Simulation summary

| formula | symmetry | system | theory | formation energy per atom [eV per atom] | experiment |
|---|---|---|---|---|---|
| ordered PbZr0.8Ti0.2O3 | Cm, No. 8 | - | HSE06 | -2.50 | - |
| zinc-blende ZnSe | F-43m | - | r²SCAN | -0.85 | formation enthalpy = -159.1 kJ/mol (298 K) |
| tetragonal Heusler MnRh2Sb | - | - | r²SCAN | -0.50 | - |
| Cu4Li3Si2 | P-3m1, No. 164 | - | r²SCAN | -0.21 | - |
| Cs3VSe4 | I-43m | - | r²SCAN | -1.26 | - |
| ScSbS3 | P21/m, No. 11 | - | r²SCAN+rVV10 | -1.22 | - |
| YS2H2Cl | P21/m, No. 11 | - | r²SCAN+rVV10 | -1.36 | - |
| NbBi8Sb7O32 | P-1, No. 2 | - | r²SCAN | -1.60 | - |
| CuHf15O32 | P1 | - | r²SCAN | -3.53 | - |
| L12 AgPt3 | Pm-3m, No. 221 | - | r²SCAN | 0.00 | - |
| pyrite-type ruthenium disulphide | - | - | r²SCAN | -0.70 | formation enthalpy = -206 kJ/mol (298 K) |
| Nb4In3Bi8BO28 | P2/m, No. 10 | spin polarization neglected | HSE06 | -1.67 | - |
| Hf2Ta2C3 | C2/m | - | r²SCAN | -0.89 | - |
| ZnMnSn2O6 | R3 | - | r²SCAN | -1.79 | - |
| ScMn8Y7Te8O48 | P-1, No. 2 | - | r²SCAN+U | -2.27 | - |
| CoHf2P | P21/m, No. 11 | - | r²SCAN | -0.92 | - |
| rhombohedral lanthanum oxyfluoride | - | - | r²SCAN | -4.16 | formation enthalpy = -1211 kJ/mol, or -4.184 eV/atom (powder, 298 K, oxide melt drop solution calorimetry) |
| Ga21Ni10Ho4 | C2/m, No. 12 | - | r²SCAN | -0.54 | - |
| CuAl2AsSe2 | I-4m2 | - | r²SCAN | -0.70 | - |
| Ca2MgB2O6 | C2/m, No. 12 | - | HSE06 | -2.90 | - |
| wurtsalt ZrZnN2 | - | - | r²SCAN+rVV10 | -1.18 | - |
| GaY6Se5 | C2/m, No. 12 | - | r²SCANh | -1.89 | - |
| InZn2AgTe4 | I-42m, No. 121 | - | HSE06 | -0.51 | - |
| BiCu2Tb5 | I4/mcm, No. 140 | - | r²SCAN | -0.43 | - |